First-principles data

- VNbS4 (vanadium niobium sulfide), sheet, uniaxial ε = -2% along the shortest lattice translation: WC magnetization M 0.23 μB/atom
- tetragonal CeRuPO (space group P4/nmm): DFT-LDA magnetization M 0.12 μB/atom; vs observed: saturation moment per atom = 0.3 μB (tetragonal ZrCuSiAs type, single crystal, in a saturating field, in the basal plane, magnetization)
- tetragonal MgCoPCl (space group I-4m2): DFT (PBE) (remark: not the ground state) magnetization M 0.51 μB/atom
- CrMoN2 (space group P-6m2): DFT (PBEsol) (remark: not the ground state) magnetization M 0.27 μB/atom
- hexagonal Ni6AuHg intermetallic (space group P-6m2), +2.25% equibiaxial strain in (11-20): DFT (PBEsol) magnetization M 0.31 μB/atom
- orthorhombic Mn2GaSn2 intermetallic (space group Cmce): DFT (PBE) magnetization M 0.96 μB/atom
- tetragonal BaMnSb2 (barium manganese antimonide) (space group I4/mmm), +2% equibiaxial strain in (001): DFT (PBEsol) magnetization M 0.00 μB/atom
- BaSr2Ru3O9 (space group P4/mmm), -1% biaxial strain in the (100) plane: DFT (PBEsol) (remark: doubtful) magnetization M 0.15 μB/atom
- tetragonal KNa2Fe2F7 (potassium sodium iron fluoride) (space group I4/mmm): r2SCAN meta-GGA magnetization M 0.00 μB/atom
- trigonal Mg2Co2Nb2O9 (magnesium cobalt niobium oxide) (space group P-3c1): r2SCAN meta-GGA magnetization M 0.40 μB/atom
- Hf2NbCr2N5 (space group R3m), -1% biaxial strain in the (0001) plane: DFT-LDA (remark: doubtful) magnetization M 0.37 μB/atom
- monoclinic MnTaO2S2 (space group Pm), at 8 GPa: DFT (PBEsol) magnetization M 0.53 μB/atom
- trigonal Zn2Cr2Ti2O9 (zinc chromium titanium oxide) (space group P-3c1): PBE+U magnetization M 0.00 μB/atom
- monoclinic Ru2FeNi intermetallic (space group C2/m), -1.2% equibiaxial strain in (001): PW91 magnetization M 0.56 μB/atom
- TiVO4 (space group I41md), +2.25% biaxial strain in the (001) plane, other dimensions held: DFT (PBEsol) magnetization M 0.17 μB/atom
- tetragonal MnFeNi2 intermetallic (space group P4/mmm): WC magnetization M 1.46 μB/atom
- hexagonal IrCo3 intermetallic (space group P-6m2), -1% equibiaxial strain in (0001): DFT (PBE) magnetization M 1.25 μB/atom
- CoCu (space group Cmmm): DFT (PBE) magnetization M 0.84 μB/atom
- tetragonal FeCo3 intermetallic (space group P4/mmm): vdW-DF2 magnetization M 1.81 μB/atom
- cubic LaScFe4 intermetallic (space group F-43m): revPBE magnetization M 1.17 μB/atom
- orthorhombic Li5Rh6Ni2C4 (lithium rhodium nickel carbide) (space group Cmmm): DFT (PBE) magnetization M 0.00 μB/atom
- orthorhombic InCrO3 (indium chromium oxide) (space group Pna2_1), +0.8% equibiaxial strain in (100): DFT (PBE) magnetization M 0.60 μB/atom
- rhombohedral CdMnSe2 (cadmium manganese selenide) (space group R-3m): WC magnetization M 0.00 μB/atom
- cubic Fe3GaN (iron gallium nitride) (space group Pm-3m): r2SCAN meta-GGA magnetization M 1.20 μB/atom
- cubic elemental manganese (space group Im-3m), at 6 GPa: r2SCAN meta-GGA (remark: doubtful) magnetization M 1.21 μB/atom
- L12 PtFe3 (space group Pm-3m): LAK magnetization M 2.37 μB/atom; vs observed: saturation moment per atom = 2.15 μB
- cubic HfCoSi (hafnium cobalt silicide) (space group F-43m), using the VCoSi cell parameters: DFT (PBEsol) (remark: doubtful) magnetization M 0.13 μB/atom
- hexagonal TiCoGe (titanium cobalt germanide) (space group P-62m): DFT (PBE) magnetization M 0.00 μB/atom
- Fe2Pt3Ni3 (space group Pmm2), +2.4% biaxial strain in the (001) plane, other dimensions held: DFT (PBE) magnetization M 1.19 μB/atom
- monoclinic Mn2SiTeO7 (space group Cm), -0.8% equibiaxial strain in (001): DFT (PBEsol) magnetization M 0.73 μB/atom
- monoclinic Mn3Pb2O9 (manganese lead oxide) (space group Cc): r2SCAN meta-GGA magnetization M 0.50 μB/atom
- Bi2FeAlO6 (space group R3), +3% uniaxial strain along [0001]: SCAN magnetization M 0.50 μB/atom